With DFT (PBE), we obtain for FeMoO4Cl (space group P4/nmm) a computed direct band gap of 1.12 eV.

Calculations on Ce2Mg3Co2 (space group Cmmm) with r2SCAN meta-GGA yield a volume per atom of 21 Å³ per atom.

With r2SCAN meta-GGA, we obtain for Sc2Pt2In (space group Immm) a theoretical density of 10.23 g cm⁻³, an E_compound − E_competing phases of 77 meV atom⁻¹, a cohesive energy E_c of 5.43 eV/atom and an electronic density of states at the Fermi level N(E_F) of 0.46 per eV per atom.

With r2SCAN meta-GGA, we obtain for Li₄(PO₄)F (space group #9) a magnetization M of 0.0 μ_B/atom.

Calculations on KPrTe₄ (space group #125) with r2SCAN meta-GGA yield a theoretical density of 5.30 g cm⁻³ and an E_compound − E_competing phases of -11 meV atom⁻¹.

Calculations on FeAuF₆ (space group #87) with r2SCAN+U yield a theoretical density of 4.98 g cm⁻³ and an E_compound − E_competing phases of 104 meV atom⁻¹.

With r2SCAN+U+rVV10, we obtain for MnRuBr₆ (space group #149) a theoretical density of 4.79 g cm⁻³, an E_compound − E_competing phases of -2 meV atom⁻¹ and an electronic density of states at the Fermi level N(E_F) of 0.26 per eV per atom.

With r2SCAN+rVV10, we obtain for CdCN2 (space group P63/mmc) a volume per atom of 13 Å³ per atom. In the lab, CdCN2 (R-3m) shows a volume of 13.10 Å³/atom (diffraction).

With DFT (PBE), we obtain for Si15H4 (space group F-43m) a magnetization M of 0.0 μ_B/atom.

With r2SCAN meta-GGA, we obtain for Rb₃VO₄ (space group #114) a ΔE_f of -2.3 eV/atom.

With r2SCAN+rVV10, we obtain for VTcBr₂Cl₄ (space group #5) a magnetization M of 0.0 μ_B/atom.

With DFT (PBE), we obtain for Ca₉Ni (space group #164) a theoretical density of 1.80 g cm⁻³, an E_compound − E_competing phases of 49 meV atom⁻¹, a cohesive energy E_c of 2.18 eV/atom and an electronic density of states at the Fermi level N(E_F) of 1.19 per eV per atom.

With r2SCAN+rVV10, we obtain for AlH₃TeO₆ (space group #1) a volume per atom of 9 Å³ per atom.

Calculations on ZnGeN₂ (space group #26) with r2SCAN meta-GGA yield a volume per atom of 11 Å³ per atom. In experiments on ZnGeN2 (Pna21), the volume is 11.40 Å³/atom (diffraction).

With r2SCAN+U, we obtain for MnCl₂ (space group #60) a ΔE_f of -1.6 eV/atom. Measurements on MnCl2 (R-3m) find a formation enthalpy of -115 kcal/mol (298 K).

Calculations on Hf7Sn3O20 (space group Pc) (compare: mixture) with RPBE yield a RPBE equilibrium volume of 12.78 Å³ per atom and a RPBE formation energy of -2.705 eV/atom.

Calculations on CaCrF₅ (space group #15) with r2SCAN meta-GGA yield a highest magnetic moment on any atom of 2.36 μ_B, a magnetisation μ_0M of 0.00 T and an energy of the lowest non-ferromagnetic order relative to the ferromagnetic state of -3 meV per magnetic atom.

With r2SCAN+rVV10, we obtain for In₅P₃Te₃ (space group #25) a computed bandgap of 0.0 eV.

Calculations on RbAuCl₃ (space group #136) with HSE06 hybrid DFT yield a computed bandgap of 0.8 eV.

Calculations on Pt₅AgAs (space group #123) with r2SCAN meta-GGA yield a ΔE_f of -0.1 eV/atom.

Calculations on NaCeSe₂ (space group #166) with r2SCAN meta-GGA yield a modulus of rigidity (G) of 23 GPa and an elastic modulus of 56 GPa.

With r2SCAN meta-GGA, we obtain for Cr₂BC (space group #63) a magnetization M of 0.3 μ_B/atom.

Calculations on LiNbMoO6 (space group P-4) with an optimally tuned hybrid (PBE-based, with a spin-orbit correction) yield a computed lowest direct band gap minus fundamental band gap from the optimally tuned hybrid of 0.15 eV.

Calculations on RbIrF8 (space group C2) with r2SCAN meta-GGA yield a highest magnetic moment on any atom of 1.17 μ_B, a magnetisation μ_0M of 0.00 T and an energy of the lowest non-ferromagnetic order relative to the ferromagnetic state of -3 meV per magnetic atom.